{"compound": "WS3", "space_group": "Pm-3m, No. 221", "method": "PET-MAD-S 1.6 (machine-learned potential)", "polycrystalline longitudinal sound velocity [km s⁻¹]": 5.971, "v_t (polycrystal) [km s⁻¹]": 2.660, "Θ_D (elastic) [K]": 304.2}
{"compound": "Sc3GaSi", "space_group": "Pm-3m, No. 221", "method": "PET-OMAD-S (machine-learned potential)", "polycrystalline longitudinal sound velocity [km s⁻¹]": 5.868, "v_t (polycrystal) [km s⁻¹]": 3.467, "Θ_D (elastic) [K]": 398.2}
{"compound": "rock-salt InN", "method": "SevenNet-l3i5 (machine-learned potential)", "polycrystalline longitudinal sound velocity [km s⁻¹]": 5.716, "v_t (polycrystal) [km s⁻¹]": 3.218, "Θ_D (elastic) [K]": 452.5, "observed": "InN (wurtzite, P63mc): Debye temperature 660 K (calorimetric, calorimetry)"}
{"compound": "WN", "space_group": "P6_3/mmc, No. 194", "method": "DFT-PBEsol", "polycrystalline longitudinal sound velocity [km s⁻¹]": 5.790, "v_t (polycrystal) [km s⁻¹]": 2.670, "Θ_D (elastic) [K]": 415.2}
{"compound": "B1 GaN", "method": "WC", "polycrystalline longitudinal sound velocity [km s⁻¹]": 8.000, "v_t (polycrystal) [km s⁻¹]": 4.811, "Θ_D (elastic) [K]": 745.2, "observed": "GaN (P63mc): longitudinal speed of sound 7.8 km/s (from the single-crystal elastic constants), transverse speed of sound 4.44 km/s (from the single-crystal elastic constants), Debye temperature 600 K (298 K)"}
{"compound": "La3Al", "space_group": "Pm-3m, No. 221", "method": "PET-OMat-S (machine-learned potential)", "polycrystalline longitudinal sound velocity [km s⁻¹]": 3.166, "v_t (polycrystal) [km s⁻¹]": 1.748, "Θ_D (elastic) [K]": 184.9, "observed": "Debye temperature 160 K (single crystal, calorimetric, T^3 term of the low-temperature heat capacity in 5 T)"}
{"compound": "CdV2Se4", "space_group": "Fd-3m, No. 227", "method": "MACE-MPA-0 (machine-learned potential)", "polycrystalline longitudinal sound velocity [km s⁻¹]": 4.182, "v_t (polycrystal) [km s⁻¹]": 1.909, "Θ_D (elastic) [K]": 223.2}
{"compound": "Mg4SnSiO8", "space_group": "F-43m", "method": "rigid-ion Morse (force field)", "polycrystalline longitudinal sound velocity [km s⁻¹]": 7.428, "v_t (polycrystal) [km s⁻¹]": 3.748, "Θ_D (elastic) [K]": 566.5}